Calculations on V5CoSi2 [No. 115] (+1.2% uniaxial strain along [110]) with r2SCAN yield a ⟨ε⊥⟩ of -0.278 %.
With BLYP, we obtain for CsHgTlCl6 [No. 149] an atomic volume of 39.3 Å³ per atom.
With r2SCAN, we obtain for CsTlRuBr6 [No. 216] an electronic DOS in a window of about ±0.2 eV centered on the Fermi energy of 0.700 states/eV per atom, an electron spin polarization in an energy window around EF of -100 % and a highest spin magnetic moment among all atomic sites of 1.469 Bohr magnetons.
Calculations on HfTiN [No. 129] (on the lattice of HfCrN) with HSE06 (remark: doubtful) yield a Debye temperature from elastic constants of 533.4 K.
With r2SCAN, we obtain for ordered Ba0.5Sr0.5ZrO3 [No. 51] (Pmma order with 33% unlike pairs) an atomic volume of 14.4 Å³ per atom.
Calculations on SnGeSi4N8 [Pm] with PET-MAD-S 1.6+D3(BJ) (machine-learned potential) yield a ΔHf of -0.84 eV per atom.
With r2SCAN, we obtain for Ni7SiAs2 [No. 139] a ΔHf of -0.32 eV per atom.
With r2SCAN, we obtain for ordered Ga0.5Al0.5P0.5Sb0.5 [No. 156] (+3.38% shear strain between [0001] and [11-20]) a lowest ω_opt(Γ) (< 0 if imaginary) of 56.48 cm^-1.
Calculations on PbGe8Si3 [P3m1] with MACE-MPA-0 (machine-learned potential) yield an atomic volume of 24.0 Å³ per atom.
With HSE06, we obtain for LiNbO2 [P63/mmc] (+1.5% uniaxial strain along [1-100]) a ⟨ε⊥⟩ of -0.259 %.
Calculations on Cd2Zn4S5Te [No. 143] (-3% biaxial strain in the (0001) plane) with r2SCAN yield a CBM effective mass of 0.17 m0.
Calculations on beta-beryllium oxide (+3% biaxial strain in the (100) plane, other dimensions held) with HSE06 yield an avg. NN distance rNN of 1.652 Å, a d_min(O–first shell) of 1.652 Å and a first-shell O bond distance (max.) of 1.708 Å.
With HSE12s, we obtain for NdIr2Cd [No. 51] an electronic DOS in a window of about ±0.2 eV centered on the Fermi energy of 0.541 states/eV per atom.
With PBEsol, we obtain for Ca3HfMn2O9 [No. 164] a magnetic moment of 0.00 μ_B/atom.
With PBEsol, we obtain for Pd3In7 [No. 229] (+1.2% uniaxial strain along [001]) a strain energy Es of 1.017 meV atom⁻¹ and a uniaxial tensile stress (negative in compression) of 1.373 GPa.
Calculations on Nb4InSnC2 [No. 187] with HSE06 yield a single-crystal elastic constant C33 of 286.6 GPa, a single-crystal elastic constant C44 of 111.4 GPa, a Voigt-Reuss-Hill Poisson ratio ν_VRH of 0.257, a longitudinal wave speed cL in a polycrystal of 6.099 km/s, a transverse acoustic velocity vT in polycrystalline form of 3.488 km/s and a Debye temperature from elastic constants of 461.4 K.
With PET-OMat-S (machine-learned potential), we obtain for Ni2Au [No. 164] (on the lattice of Rh2Au) an incompressibility of 64 GPa.
With MACE-MPA-0 (machine-learned potential), we obtain for SrGeSb2O8 [No. 12] a lowest ω_opt(Γ) (< 0 if imaginary) of -60.92 cm^-1.
Calculations on BaPt2Sb2 [No. 139] with MS2 yield an electronic DOS in a window of about ±0.2 eV centered on the Fermi energy of 0.447 states/eV per atom.
Calculations on Pt2ZnPb2 [No. 164] (on the lattice of Pt2ZnGa2) with PET-OMat-S (machine-learned potential) yield a shear modulus (VRH average) of 31.67 GPa, a Hill-averaged Young's modulus of 91.64 GPa, a single-crystal elastic constant C11 of 305.1 GPa, a single-crystal elastic constant C12 of 285.6 GPa, a single-crystal elastic constant C13 of 240.8 GPa and a single-crystal elastic constant C33 of 478.0 GPa.
Calculations on MnCu7 [No. 139] with MACE-MPA-0 (machine-learned potential) yield a ΔHf of 0.05 eV per atom.
Calculations on C4H5N3O5 [P-1] (-3.6% biaxial strain in the (001) plane) with HSE06+D3(BJ) yield a calculated E_gap of 3.88 eV.
With evGW0@r2SCAN, we obtain for Bi3NbO7 [No. 20] a calculated smallest valence-to-conduction band gap at the same k-point of 3.121 eV.
Calculations on Rb2AgF5 [No. 123] (-1.5% uniaxial strain along [100]) with v2-sregTM yield an electronic DOS in a window of about ±0.2 eV centered on the Fermi energy of 0.626 states/eV per atom.
When TiTe2 (1T, CdI2-type trigonal, P-3m1) is measured, the bulk modulus is 28.6 GPa (powder, high-pressure synchrotron XRD). Calculations on TiTe2 (titanium ditelluride) [No. 194] with rev-vdW-DF2 yield an incompressibility of 33 GPa.
Calculations on LiAg2InCl6 [No. 146] (on the lattice of LiAg2BiCl6) with r2SCAN-L (remark: doubtful) yield a mh* (harmonic average over directions) of 2.961 m0.
When BiFeO3 (R3c) is measured, the ordered moment is 3.75 μB (for Fe). With PBEsol, we obtain for BiFeO3 (bismuth ferrite) [No. 167] an electronic DOS in a window of about ±0.2 eV centered on the Fermi energy of 0.675 states/eV per atom, an electron spin polarization in an energy window around EF of -60.54 % and a highest spin magnetic moment among all atomic sites of 2.642 Bohr magnetons.
With r2SCAN+rVV10, we obtain for Ir3P2 [No. 115] an electronic DOS in a window of about ±0.2 eV centered on the Fermi energy of 0.591 states/eV per atom.
Calculations on C6H3Cl3 [No. 15] with rVV10 yield an atomic volume of 14.1 Å³ per atom.
Calculations on TlPrS2 [No. 166] (on the lattice of KPrS2) with PBEsol+SOC (remark: doubtful: the cells may be in different spin or electronic states, so their differences needn't come from the stated change) yield an electronic DOS in a window of about ±0.2 eV centered on the Fermi energy of 1.776 states/eV per atom.
With HSE06, we obtain for FeIr4In3 [No. 123] (+1.2% biaxial strain in the (001) plane) a calculated E_gap of 0.00 eV.
With HSE06, we obtain for ScTlF6 [No. 148] (on the lattice of InTlF6) a calculated E_gap of 6.06 eV.